Computed values

CoNiSn2 (Pmma) was studied in r²SCAN, where its atomic volume equals 17.1 Å³/atom.
Within PBE, GeNa4O6Si (Cm) (under an applied pressure of 6 GPa) is found to have an atomic volume of 12.8 Å³/atom.
IrRh (Pmmm) (-1.5% [001] uniaxial strain) was studied in PET-MAD-S 1.6 (machine-learned potential), where its atomic volume equals 13.9 Å³/atom.
Within PBE, D022 TaAl3 (I4/mmm) is found to have an atomic volume of 16.0 Å³/atom. Experimentally, it has a volume of 15.75 Å³/atom (293 K, diffraction).
Pt3NiSi4 (Cmc21) (-3% biaxial strain in the (001) plane) was studied in PBEsol, where its atomic volume equals 13.7 Å³/atom.
Within PBE, Ga2InP3 (R3) (under an applied pressure of 1.5 GPa) is found to have an atomic volume of 22.2 Å³/atom.
ordered TiSi0.5Ge0.5 (Pmmm) (biaxial ε∥ = -1%, (001) plane) was studied in LDA, where its atomic volume equals 14.5 Å³/atom.
Within PBEsol, Cd2HgTe6Zn3 (P3m1) (ordered P3m1 structure with 20% unlike-atom pairs) is found to have an atomic volume of 31.1 Å³/atom.
Within PBE+D3, SbO2 (I41/amd) is found to have an atomic volume of 15.7 Å³/atom. Experimentally, SbO2 (Pna21) has a volume of 12.83 Å³/atom (diffraction).
Within PBEsol, wurtzite GaSb is found to have an atomic volume of 28.6 Å³/atom.
ordered Ge0.5Si0.5S2 (I-4) (+3.6% [110] uniaxial strain) was studied in MACE-MPA-0+D3(BJ) (machine-learned potential), where its atomic volume equals 22.7 Å³/atom.
Within MACE-MPA-0 (machine-learned potential), pyrochlore La2O7Ti2 (biaxial ε∥ = +2%, (001) plane) is found to have an atomic volume of 13.4 Å³/atom. In the lab, unstrained La2O7Ti2 (P21) shows a volume of 12.65 Å³/atom (diffraction).